As measured, Ga2CdTe4 (I-4) has a refractive index of 3 (spectroscopic ellipsometry). With r2SCAN, we obtain for Ga₂CdTe₄ (P-42m) (remark: doubtful) an ε∞ (isotropic average) of 8.672 and a long-wavelength index of refraction (isotropic average) of 2.945. With PET-OMat-S (machine-learned potential), we obtain for GdIr2Ga2 (I4/mmm) a volume of 18.3 Å³/atom. Calculations on GaIrCaBa (R3m) with M06-SX yield a D(E) averaged from about 0.2 eV below to about 0.2 eV above EF of 0.571 states/eV per atom. With AM05, we obtain for Zn₃Au₄Sc (P4/mmm) (on the lattice of TiAu4Zn3) a D(E) averaged from about 0.2 eV below to about 0.2 eV above EF of 0.327 states/eV per atom. With MACE-MPA-0 (machine-learned potential), we obtain for HgMgLi₂F₆ (R3) a volume of 11.9 Å³/atom. Calculations on Mn₃FeB₂ (Fmm2) with r2SCAN (remark: without LO-TO splitting) yield a top zone-centre optical mode of 633 cm⁻¹. With r2SCAN, we obtain for Y₂SrF₈ (C2/m) (-1.5% uniaxial strain along [001]) a lowest optical phonon frequency at Γ (imaginary shown as negative) of 33.46 cm⁻¹, an ε∞ (isotropic average) of 2.419 and a long-wavelength index of refraction (isotropic average) of 1.555. With HSE06, we obtain for Zn₅S₄Te (I-4m2) a conduction-band effective mass of 0.19 m₀. With SevenNet-l3i5 (machine-learned potential), we obtain for Fe₈SbAs₃ (I4mm) (remark: doubtful: it relaxed to a cell whose proportions differ from the given one's by over 8%) an E_f of -0.09 eV per atom. Calculations on FeAlSc₆O₂ (Fm-3m) with PBEsol+SOC yield a net magnetization of 0.22 μB per atom. When Mg2GeO4 (olivine, Pnma) is measured, the bulk modulus is 120 GPa (single crystal, 298 K, adiabatic). Calculations on Mg₂GeO₄ (P-3m1) with rigid-ion Morse (force field) yield a bulk modulus B of 108 GPa. With PBEsol, we obtain for CdMg₃SSeTe₂ (Cm) (remark: without LO-TO splitting) a top zone-centre optical mode of 308 cm⁻¹. Calculations on PdV (P4/mmm) with PET-OMat-S (machine-learned potential) yield an elastic stiffness constant C44 of 113.7 GPa, a νH of 0.283, a speed of sound (longitudinal, polycrystalline) of 5.770 km/s, an isotropic aggregate VS of 3.173 km/s and a Debye temperature (elastic) of 435.1 K. Calculations on CdSnS₂ (R-3m) with LDA yield a volume of 21.2 Å³/atom. Calculations on IrRbS₂ (R-3m) with WC yield a conduction-band effective mass of 0.36 m₀. Calculations on NbTa₂HfC₄ (Pmmm) with r2SCAN yield a calculated band gap of 0.00 eV.